Computed values

According to MS2, YAlO3 (R-3c) has a calculated band gap of 5.50 eV.
According to DFT (r2SCAN), VTaN(100) (P4/nmm, no. 129) (4.6 Å slab) (remark: doubtful: it includes the strain energy of another functional's geometry) has a surface energy of 3.16 J/m2.
At the HSE06@PBE level, the (010) surface of Ge2N2O (Cmc21) (5.8 Å film) shows a calculated band gap of 2.69 eV.
At the WC level, a film, in (001) orientation, of cobalt metal (Co) (thickness ~12 Å, Fe replacing the outermost Co atoms) shows a net moment of 1.97 μB/atom.
At the BLYP level, Cs2HI (P4/mbm, no. 127) shows a hole mass (harmonic mean over directions) of 4.118 m_e, a shear modulus (Hill average) of 4.53 GPa, a Young's modulus (Hill average) of 11.88 GPa, an elastic constant C11 of 18.62 GPa, an elastic constant C12 of 6.36 GPa and an elastic constant C13 of 4.39 GPa.
According to Stillinger-Weber (force field), ZnCdS2 (R3m, no. 160) has a volume of 22.2 Å³/atom.
When MoTe2 (P63/mmc) is measured, the smallest direct gap is 1.06 eV (roughly, as the A exciton's energy, at an unstated temperature, by spectroscopic ellipsometry, on exfoliated multilayer flakes). According to HSE03, 2H-molybdenum(IV) telluride (P63/mmc, no. 194) has a calculated smallest direct gap of 1.285 eV.
At the DFT (PBE) level, TiMnAsSb(11-20) (P3m1, no. 156) (5.6 Å slab) shows a surface energy of 1.16 J/m2.
At the DFT (PBEsol) level, tetragonal moly disilicide(001) (3.9 Å slab) shows a surface energy of 2.58 J/m2.
According to MACE-MPA-0 (machine-learned potential), a neutral Ti vacancy in 1T-TiS2 (P-3m1) (under +1.5% of biaxial strain in the (0001) plane, 27-atom cell, S-rich) (remark: doubtful: it includes the strain energy of another functional's geometry) has a defect formation energy of 2.77 eV.
When Al0.5In0.5N (alloy, wurtzite, P63mc) is measured, the optical gap is 2.56 eV (film, sputtered on sapphire, degenerate n-type 10^20-10^21 cm-3, Burstein-Moss shifted). According to DFT (r2SCAN), a V_In^0 center (site 1 of 3) in AlInN2 (P3m1, no. 156) (cell size N_atoms = 36) has a calculated widest gap near the Fermi level of 0.262 eV and a calculated gap between filled and empty levels of 0.262 eV.
Measurements on bulk Ge2Sb2Te5 (phase not stated) find an optical gap of 0.5 eV (polycrystal, optical absorption). At the hybrid DFT (HSE06) level, the (010) surface plane of GST225 (Ge2Sb2Te5) (Cm, no. 8) (9.0 Å slab) shows a calculated band gap of 0.17 eV.
Measurements on the (110) surface of GaAs (F-43m) find a surface energy of 0.73 J/m² (single crystal, (110) face, indentation bend fracture). According to PET-MAD-S 1.6 (machine-learned potential), the (110) surface plane of gallium monoarsenide (GaAs) (8.2 Å slab) has a surface energy of 0.67 J/m2.
According to DFT-LDA, Sc substituting for Mo in TiMoS4 (P-6m2) (1 in 4) has a density of states within about 0.4 eV of the Fermi level of 0.509 states/eV per atom.
At the PET-OMat-S (machine-learned potential) level, AlRu3W3Si2 (P-62m, no. 189) shows an elastic constant C44 of 91.17 GPa and a highest zone-centre vibration of the computed cell of 437.7 cm⁻¹.
At the DFT (PBE) level, Sn4Pb4S4Te3Se (R3m, no. 160) shows an energy of formation of -0.47 eV/atom.
According to DFT (PBE), TaHfN2 (P-6m2, no. 187) has a volume of 11.2 Å³/atom.
Experiment gives bulk SnAg3 (Pmmn) a band gap of 0 eV (a metal, no gap). According to DFT (PBE), ε-SnAg3(100) (Pmmn, no. 59) (4.8 Å slab) has a calculated band gap of 0.00 eV.
According to MACE-MPA-0+D3(BJ) (machine-learned potential), a neutral Mo vacancy (next to 6 Se) in W2Mo2Se7Te (P3m1) (36-atom cell, from the pure elements) has a defect formation energy of 3.81 eV.
At the rev-vdW-DF2 level, AlInPAs(11-20) (P3m1, no. 156) (8.2 Å slab) shows an electron affinity of 4.00 eV.
According to DFT (r2SCAN), RuZrSr2O6 (C2/m, no. 12) (remark: doubtful: it includes the strain energy of another functional's geometry) has an energy of formation of -2.79 eV/atom.
At the DFT (PBEsol) level, Mg4HgTe5(100) (I-4, no. 82) (15.3 Å slab) shows an electron affinity of 4.82 eV.
According to MS2, Cl substituting for Se in antifluorite Li2Se (Fm-3m) (1 in 16) (remark: doubtful) has a net spin moment of the cell of 0.099 μB and a largest spin moment on one atom of 0.001 μB.
According to DFT (PBE), the (100) surface of VCoCu (I4mm) (7.5 Å film) has a mean distance to the nearest neighbour of 2.385 Å, a distance between the film's outermost nuclei of 6.278 Å and a shortest distance between two atoms of 2.301 Å.
At the SCAN level, a film, in (001) orientation, of aluminum orthotantalate (AlTaO4) (film thickness ~10 Å) shows a calculated smallest direct gap of 3.408 eV.
According to PET-OMat-S (machine-learned potential), the (110) surface of ZrTiS2 (P4mm) (9.8 Å film) has a surface energy of 0.51 J/m2.
At the DFT-LDA level, SnSiO4 (Cmmm, no. 65) shows a volume of 9.7 Å³/atom.
Experiment gives Fe (Im-3m) a band gap of 0 eV (a metal, no gap). At the LAK level, bcc elemental iron shows a calculated band gap of 0.00 eV.
At the DFT (PBE) level, Ni2AsI (P-6m2, no. 187) shows a lattice constant a of 3.734 Å, a lattice constant c of 6.036 Å, a density of 7.274 g/cm³, a mean distance to the nearest neighbour of 2.507 Å and a shortest distance between two atoms of 2.369 Å.
At the WC level, the (100) surface of PtNiGe2 (Pmn21) (3.6 Å film) shows a work function of 4.89 eV.
At the DFT (PBE) level, the (110) surface of PdNiGe2 (Pmm2) (9.7 Å film) shows a mean distance to the nearest neighbour of 2.453 Å, a distance between the film's outermost nuclei of 7.350 Å and a shortest distance between two atoms of 2.364 Å.
According to hybrid DFT (HSE06), a nanosheet of lead dibromide (PbBr2) has an ionization energy of 7.45 eV.